BEEF-vdW run on C21H12OS2 (P2/c) finished: V/N = 11.8 Å^3/atom; vs lab value: volume 10.89 Å³/atom (293 K, diffraction)
DFT-PBEsol run on BaPb3 (R-3m) finished: V/N = 32.7 Å^3/atom
PET-MAD-S 1.6 (machine-learned potential) run on Pb3HgTe4 (R-3m) finished: V/N = 33.5 Å^3/atom
DFT-HSE06 run on AuCd2GaS4 (I-42m) finished: V/N = 23.4 Å^3/atom
DFT-PBEsol run on Co4NiCu5 (Cm), biaxially strained by -1.2% in the (100) plane finished: V/N = 10.7 Å^3/atom
PET-OMAD-S (machine-learned potential) run on NbVO5 (Cc), uniaxial strain ∥ [010]: +3% finished: V/N = 11.3 Å^3/atom
rVV10 run on C5H14ClN3 (P21/c) finished: V/N = 8.5 Å^3/atom; vs lab value: volume 8.91 Å³/atom (120 K, diffraction)
DFT-PBEsol run on V2FePt5 (Cmmm) (remark: doubtful) finished: V/N = 14.0 Å^3/atom
DFT-r2SCAN run on Cs2NpBr6 (Fm-3m) (remark: not the ground state) finished: V/N = 38.8 Å^3/atom
DFT-PBEsol run on La2CoGa8 (P4/mmm), -2% uniaxial strain along [100] finished: V/N = 19.0 Å^3/atom
DFT-HSE06 run on CdPb4Se5 (I4/mmm) finished: V/N = 28.4 Å^3/atom
PET-OMat-S (machine-learned potential) run on Mo2InGaO8 (Imm2) finished: V/N = 11.7 Å^3/atom
DFT-r2SCAN run on Si7Ge2Sn5 (R3m), at 4 GPa finished: V/N = 24.2 Å^3/atom
HISS run on β-ZrSi, uniaxial strain ∥ [100]: +2.25% finished: V/N = 17.5 Å^3/atom; vs lab value: unstrained ZrSi (Cmcm): volume 17.49 Å³/atom (diffraction)
PET-OMat-S (machine-learned potential) run on FeNi9Pd2 (P4/mmm) finished: V/N = 11.7 Å^3/atom
DFT-r2SCAN run on MnFe2Si (Pm-3m) (remark: not the ground state) finished: V/N = 10.8 Å^3/atom; vs lab value: MnFe2Si (Fm-3m): volume 10.92 Å³/atom (diffraction)